DFT (PBE) run on trigonal CaGaHSi (P3m1) finished: volume = 17 Å³/atom; vs observed: volume = 17.26 Å³/atom (diffraction)
PET-OMAD-S (machine-learned potential) run on rock-salt InP (Fm-3m) finished: volume = 20 Å³/atom; vs observed: InP (F-43m): volume = 25.03 Å³/atom (diffraction)
DFT (PBE) run on fcc Ca finished: volume = 42 Å³/atom; vs observed: volume = 43.34 Å³/atom (diffraction)
Tersoff (force field) run on diamond-cubic Ge (Fd-3m), at 0.5 GPa finished: volume = 22 Å³/atom; vs observed: Ge (Fd-3m) at ambient pressure: volume = 22.63 Å³/atom (diffraction)
r2SCAN meta-GGA run on rock-salt ScP (Fm-3m), at 8 GPa finished: volume = 18 Å³/atom; vs observed: ScP (Fm-3m) at ambient pressure: volume = 18.74 Å³/atom (diffraction)
r2SCAN meta-GGA run on zincblende BeSe, under an applied pressure of 8 GPa finished: volume = 16 Å³/atom
PET-MAD-S 1.6 (machine-learned potential) run on rhombohedral ordered Mg0.5Cd0.5Se (R-3m) finished: volume = 22 Å³/atom
WC run on perovskite F3KMg finished: volume = 13 Å³/atom; vs observed: volume = 12.70 Å³/atom (diffraction)
optB88-vdW run on MgCN2 (R-3m) finished: volume = 11 Å³/atom
PET-OMAD-S (machine-learned potential) run on rock-salt NbC (Fm-3m), at 7.5 GPa finished: volume = 11 Å³/atom; vs observed: NbC (Fm-3m) at ambient pressure: volume = 11.16 Å³/atom (diffraction)
rSCAN run on cubic Mg2Si, -2.4% [111] uniaxial strain finished: volume = 21 Å³/atom; vs observed: unstrained Mg2Si (Fm-3m): volume = 21.34 Å³/atom (diffraction)
r2SCAN+SOC run on CaC2-type C2La, (001) plane strained biaxially by +1.2% finished: volume = 18 Å³/atom; vs observed: unstrained C2La (I4/mmm): volume = 16.95 Å³/atom (diffraction)